formula  symmetry  case  method  remark  result  expt.
D019 WIr3  P63/mmc  (0001) surface, 11.0 Å film  LDA  -  vacuum work function 5.7 eV  -
Cs₂LiAgCl₄  P4mm  -  PBE+D3(BJ)  -  calculated band-gap energy 2.6 eV  -
GeSb2S4  R3m  neutral O interstitial, 28-atom cell, from the pure elements  rVV10  -  E_f -0.8 eV  -
GeSi7  R3  neutral Ge vacancy, 32-atom cell, Si-rich  PET-MAD-S 1.6 (machine-learned potential)  -  E_f 3.8 eV  -
InGaSe2  -  Zn substituting for In in a sheet, 1 in 9  HSE06  doubtful  VBM depth below vacuum 6.2 eV  -
LiH₂OBr  Cmcm  -  SevenNet-0 (machine-learned potential)  -  E_form -1.3 eV/atom  formation enthalpy = -662.4 kJ/mol (powder, 298.15 K, National Bureau of Standards evaluation of thermochemical measurements)
RuIrSi₄  R3̄m  -  PET-OMat-S (machine-learned potential)  doubtful: it relaxed to a cell whose proportions differ from the given one's by over 8%  V/N 16 A^3/atom  -
LiSbSn2O6  R3  -  PBE  -  hole effective mass (harmonic mean over directions) 1.720 m₀; Voigt–Reuss–Hill shear modulus 40.21 GPa; Young's modulus (Voigt–Reuss–Hill average) 104.3 GPa; elastic modulus C11 154.5 GPa; elastic modulus C12 85.02 GPa; elastic modulus C13 39.80 GPa  -
1T-hafnium diselenide  P3̄m1  -  PBE+D3(BJ)  -  calculated band-gap energy 0.2 eV  band gap = 1.1 eV
B2 AgY  -  -  revTPSS  -  density of states N(E) averaged over approximately E_F ± 0.4 eV 0.890 states/eV per atom  -
ReMoP₂I₂  Pmc2₁  -  r²SCAN+D3(BJ)  -  E_form 0.0 eV/atom  -
BaSn  Cmcm  (100) facet, 8.1 Å film  PBE  -  nearest-neighbor distance averaged over all atoms 3.290 Å; distance between the top and bottom atomic planes of the slab 5.213 Å; minimum distance between any two atoms 2.934 Å  -